First-principles data

manganese technetium oxide (MnTcO$_{3}$) (R$\bar{3}$, rhombohedral)
functional: HSE06
net magnetization: 0.40 μB per atom

nickel beryllium boride (Ni$_{3}$Be$_{8}$B) (R3m, rhombohedral)
functional: r2SCAN
atomic volume: 7.9 Å³ per atom

thallium tantalum selenide (Tl$_{3}$TaSe$_{4}$) (I$\bar{4}$3m, cubic)
functional: r2SCAN+rVV10
calculated density: 7.55 g/cm3
signed distance to the hull of all other phases (positive above): -40 meV per atom
cohesive energy per atom: 3.95 eV/atom

potassium iron chromium oxide (K$_{2}$Fe$_{2}$Cr$_{3}$O$_{9}$) (P$\bar{3}$m1, trigonal)
functional: r2SCAN+U
atomic volume: 13.0 Å³ per atom

Cs$_{3}$SbO$_{4}$ (P$\bar{4}$3m, cubic)
functional: r2SCAN
atomic volume: 27.8 Å³ per atom

Heusler Ru2TaAl (Fm-3m)
functional: HSE06
theoretical smallest direct band-gap energy E$_{g}$,dir: 0.92 eV

1T-MnLi$_{2}$O$_{2}$
functional: r2SCAN+rVV10
calculated density: 3.72 g/cm3
cohesive energy per atom: 4.44 eV/atom

lithium titanium oxide (Li$_{2}$TiO$_{3}$) (Fddd, orthorhombic)
functional: r2SCAN
theoretical smallest direct band-gap energy E$_{g}$,dir: 3.46 eV

CsRuO3 (Pmmn)
functional: r2SCAN
atomic volume: 18.0 Å³ per atom

potassium sodium gold oxide (KNaAu$_{2}$O$_{4}$) (Pmmm, orthorhombic)
functional: r2SCAN+rVV10
calculated density: 6.79 g/cm3
signed distance to the hull of all other phases (positive above): 74 meV per atom
cohesive energy per atom: 3.49 eV/atom

CdZnSiTe4 (I-4)
functional: HSEsol
enthalpy of formation: -0.35 eV/atom

plutonium niobium oxide (PuNbO$_{4}$) (C2/c, monoclinic)
functional: r2SCAN
enthalpy of formation: -3.27 eV/atom

LiVO2 (P-1)
functional: r2SCAN+U
enthalpy of formation: -2.45 eV/atom

P$_{2}$O$_{2}$I$_{5}$Cl (P1, triclinic)
functional: optB86b-vdW
atomic volume: 34.3 Å³ per atom

cobalt niobium molybdenum oxide (Co$_{2}$NbMoO$_{8}$) (P1, triclinic)
functional: r2SCAN
maximum local magnetic moment: 2.44 μ_B
volume magnetization μ$_{0M}$: 0.00 T
ferromagnetic stabilization energy relative to the lowest competing magnetic order: -69 meV per magnetic atom

lithium nickel titanium oxide (Li$_{2}$NiTiO$_{4}$) (I4/mmm, tetragonal)
functional: r2SCAN+U
maximum local magnetic moment: 1.66 μ_B
volume magnetization μ$_{0M}$: 0.00 T
ferromagnetic stabilization energy relative to the lowest competing magnetic order: -101.6 meV per magnetic atom

lithium tin nitride (Li$_{2}$SnN$_{2}$) (P$\bar{3}$m1, trigonal)
functional: r2SCAN
modulus of rigidity (G): 98 GPa
elastic modulus: 234 GPa

Ca2PbI6 (P-31m)
functional: r2SCAN+rVV10
net magnetization: 0.00 μB per atom

Tl2MnVCl6 (Fm-3m)
functional: PBE
net magnetization: 0.00 μB per atom

Mo$_{4}$CP$_{3}$ (P6$_{3}$/mmc, hexagonal)
functional: r2SCAN
modulus of rigidity (G): 85 GPa
elastic modulus: 227 GPa

YCl3 (C2/m)
functional: r2SCAN+D4
net magnetization: 0.00 μB per atom

lithium molybdenum oxide (Li$_{4}$Mo$_{3}$O$_{11}$) (C2, monoclinic), spin polarization neglected
functional: r2SCAN
atomic volume: 15.1 Å³ per atom

Ge$_{2}$SiO$_{6}$ (P4$_{2}$/mnm, tetragonal)
functional: HSE06
theoretical smallest direct band-gap energy E$_{g}$,dir: 4.81 eV

potassium manganese oxide (K$_{2}$MnO$_{3}$) (C2/c, monoclinic)
functional: r2SCAN+U
enthalpy of formation: -1.82 eV/atom

Mg$_{3}$BaSiN$_{4}$ (P$\bar{1}$, triclinic)
functional: HSE06
theoretical smallest direct band-gap energy E$_{g}$,dir: 3.28 eV
measured: band gap = 4.0 eV (approximate)

triclinic CaWMoO₇ (P1̄, No. 2)
functional: r2SCAN
net magnetization: 0.00 μB per atom

strontium platinum phosphide (SrPtP) (P6$_{3}$/mmc, hexagonal)
functional: r2SCAN
bulk modulus K: 93 GPa

Ce$_{3}$Si$_{2}$B$_{12}$ (Cmmm, orthorhombic)
functional: r2SCAN
maximum local magnetic moment: 0.98 μ_B
volume magnetization μ$_{0M}$: 0.00 T
absolute DOS spin polarization at E$_{F}$: 0.0 %

rubidium nickel sulfide (RbNi$_{2}$S$_{2}$) (I4/mmm, tetragonal)
functional: r2SCAN
remark: the magnetic order is undecided
net magnetization: 0.58 μB per atom

sodium manganese nitride (NaMnN$_{2}$) (I$\bar{4}$2d, tetragonal)
functional: r2SCAN
calculated density: 3.45 g/cm3
signed distance to the hull of all other phases (positive above): 99 meV per atom
cohesive energy per atom: 3.77 eV/atom
electronic density of states at the Fermi level N(E$_{F}$): 0.27 per eV per atom

LaAgOTe (P4/nmm, tetragonal)
functional: r2SCAN+rVV10
atomic volume: 22.0 Å³ per atom

cobalt arsenide (Co$_{2}$As) (Amm2, orthorhombic)
functional: r2SCAN
atomic volume: 12.1 Å³ per atom
measured: Co2As (P-62m): volume = 12.40 Å³/atom (diffraction)